monoclinic Tl3AgTe2 in P2_1/c; DD-RSH-CAM with spin-orbit coupling; theoretical DD-RSH-CAM direct–fundamental gap difference Eg,dir − Eg 0.08 eV
LaSn5 in Pmma; r2SCAN+rVV10; ρ_calc 7.12 g/cm^3; energy relative to the most stable decomposition products 58 meV atom⁻¹; cohesive energy per atom 3.94 eV/atom; total DOS at the Fermi energy 0.41 per eV per atom
orthorhombic Sr3Cu4Ge4 in Immm; r²SCAN; average formation energy E_f for a vacancy set 1.39 eV
tetragonal TaMnPt2 in I4/mmm; r²SCAN; elongation ratio of the Wulff shape 1.04; degree of flatness of the equilibrium particle shape 1; mean surface energy of the equilibrium morphology 2.18 J m⁻²; formation energy of a 5 nm nanoparticle -0.423 eV/atom; Wulff crystal sphericity 0.94
tetragonal Mo3Si4 in I4/mmm; r²SCAN; ρ_calc 6.94 g/cm^3; energy relative to the most stable decomposition products 34 meV atom⁻¹; cohesive energy per atom 5.48 eV/atom; total DOS at the Fermi energy 0.24 per eV per atom
hexagonal Al5C3N in P6_3mc; r²SCAN; volume per atom 11.3 Å^3/atom [measured: volume 11.22 Å³/atom (diffraction)]
trigonal Ga36PN35 in P3m1; r2SCANh; net magnetization 0.00 Bohr magnetons per atom
rhombohedral ordered Mg0.8Zn0.2O in R-3m; the study of doping limits (r2SCAN, against HSE06's band edges); p-type doping limit relative to the valence band maximum 0.53 eV; upper limit of the Fermi level under n-type doping, measured down from the CBM 1.27 eV; lesser of the p-type doping limit above EV and the n-type doping limit below EC 0.53 eV